Simulation summary

Compound & Space group & Functional & Remark & Volume [Å³/atom] & expt. \\
\hline
BN & P-6m2 & rev-vdW-DF2 & - & 8.8 & BN (F-43m): volume = 5.91 Å³/atom (diffraction) \\
ordered Ga0.6Al0.4As0.8P0.2 & Cm & DFT-PBE & - & 23.3 & - \\
ordered GeS0.5Te0.5 & Cm & CHGNet 0.3.0 (machine-learned potential) & doubtful: it relaxed to a cell whose proportions differ from the given one's by over 8% & 25.3 & - \\
ordered Hf0.5Ti0.5MoO4 & Pmmm & DFT-PBE & - & 11.8 & - \\
InGa3Al2As2Sb4 & Cm & DFT-PBE & - & 28.9 & - \\
WTiV2O8 & Pm & PET-OMat-S (machine-learned potential) & - & 11.1 & - \\
SnPb2S3 & I4/mmm & DFT-PBE & - & 26.4 & - \\
fcc Ir & Fm-3m & PET-OMAD-S (machine-learned potential) & - & 14.0 & volume = 14.15 Å³/atom (diffraction) \\
Ba2ZrSnO6 & P4/mmm & DFT-PBEsol & - & 14.3 & - \\
ordered Ga0.5Al0.5As0.5Sb0.5 & P3m1 & PET-OMat-S (machine-learned potential) & - & 26.7 & - \\
In3Al3SbP2As3 & P31m & DFT-PBE & - & 26.3 & - \\
Mg2Cd4Te5S & Cm & DFT-PBEsol & doubtful: it relaxed to a cell whose proportions differ from the given one's by over 8% & 32.0 & - \\
Sb2NbVO10 & Pm & PET-MAD-S 1.6 (machine-learned potential) & - & 14.6 & - \\
ZrTi3O8 & Immm & MACE-MPA-0 (machine-learned potential) & - & 11.3 & - \\
ordered In0.25Ga0.25Al0.5N & I-4 & r2SCAN+D3(BJ)-ATM & - & 11.7 & - \\
LuF3 & P-3m1 & DFT-r2SCAN & - & 13.9 & - \\